DFT results

| formula | space group | system | method | remark | result | observed |
|---|---|---|---|---|---|---|
| Be2Cd2ZnHgS6 | Cm | +0.75% shear strain between [100] and [010] | r2SCAN | - | mean NN distance 2.280 Å; shortest Cd–neighbor distance in the first coordination shell 2.475 Å; longest Cd–neighbour distance in the first coordination sphere 2.535 Å | - |
| trigonal GaAlAsSb | P3m1 | at a pressure of 2 GPa | r2SCAN | without LO-TO splitting | ω_max(Γ) 339 cm⁻¹ | - |
| monoclinic Pb4P2IBr | P2/m | - | LAK | - | volume 33 Å3/atom | - |
| cubic PtAg3 | Pm-3m | at a pressure of 2 GPa | LDA | - | volume 15 Å3/atom | - |
| monoclinic ordered Cs0.75Rb1.25Se | Pm | - | HLE16 | - | calculated bandgap 3.2 eV | - |
| orthorhombic CuAgGa4As2Te4 | C222 | - | WC | - | formation energy -0.2 eV atom⁻¹ | - |
| SnPbSi | P3m1 | - | r2SCAN | - | average DOS within approximately ±0.2 eV of the Fermi level 0.133 states/eV per atom | - |
| orthorhombic BaPtInSn2 | Imm2 | - | PBEsol | - | aggregate compressional wave velocity V_P 3.445 km s⁻¹; shear sound speed (polycrystalline) 1.759 km s⁻¹; θ_D from elastic constants 197.2 K | - |
| orthorhombic CdSnGeO4 | Pmc2_1 | - | HSE06 | - | calculated E_g (direct) 1.588 eV; direction-averaged hole mass m_h (harmonic mean) 0.758 mₑ | - |
| monoclinic InGa2AlN2Sb2 | Pm | - | r2SCAN | - | ρ 5.701 g/cm^3; mean NN distance 2.151 Å; cell length a 7.324 Å; b lattice parameter 3.173 Å; lattice constant c 7.326 Å; lattice parameter β (conventional cell) 109.0 degrees | - |
| tetragonal NaAu2Cl3 | I4/mmm | - | r2SCAN | doubtful | direction-averaged hole mass m_h (harmonic mean) 0.915 mₑ | - |
| monoclinic VW | P2_1/m | - | PBEsol | - | volume 14 Å3/atom | - |
| Nb2Co5Ni | Cmmm | - | PBEsol | - | formation energy -0.1 eV atom⁻¹ | - |
| monoclinic MgAgInSe3 | Cm | - | MACE-MPA-0 (machine-learned potential) | - | G_VRH 13.06 GPa; VRH Young's modulus 35.48 GPa; ν_H 0.358; aggregate compressional wave velocity V_P 3.539 km s⁻¹; shear sound speed (polycrystalline) 1.665 km s⁻¹; θ_D from elastic constants 182.8 K | - |
| AgLaZnIn2 | I4mm | - | SevenNet-0 (machine-learned potential) | - | volume 24 Å3/atom | - |
| orthorhombic SiC | Imm2 | - | HSE06 | - | volume 11 Å3/atom | SiC (R3m): volume = 10.33 Å³/atom (diffraction) |
| W4GaGeC2 | P-6m2 | - | r2SCAN | - | resistivity ρ at 300 K 40 μΩ cm | - |
| rhombohedral BiPSe3 | R3m | at a pressure of 3 GPa | rVV10 | - | volume 24 Å3/atom | - |
| tetragonal AgGaTe2 | I-42d | - | SCAN | - | volume 30 Å3/atom | volume = 29.51 Å³/atom (diffraction) |
| orthorhombic Ba4SeS2Te | Pmmm | - | MACE-MPA-0 (machine-learned potential) | - | G_VRH 23.18 GPa; VRH Young's modulus 58.18 GPa; highest Gamma-point phonon wavenumber of the calculated cell 186.6 cm⁻¹; E_mix (ref. Ba4Se3Te and Ba4S3Te, both Pmmm) 16.86 meV per atom; ν_H 0.255; aggregate compressional wave velocity V_P 3.928 km s⁻¹ | - |
| tetragonal Pd3CoAg2 | P4/mmm | - | rVV10 | - | calculated bandgap 0.0 eV | - |
| Ba2FeTaO6 | Fm-3m | on the lattice of Ba2AlTaO6 | PBEsol | - | min. optical phonon freq. at Γ (imag. as negative) 132.3 cm⁻¹ | - |
| hexagonal Zr2WN | P6_3/mmc | - | r2SCAN | - | average DOS within approximately ±0.2 eV of the Fermi level 0.701 states/eV per atom | - |
| orthorhombic Nb2CSi | Pmn2_1 | - | LDA | - | average DOS within approximately ±0.2 eV of the Fermi level 0.366 states/eV per atom | - |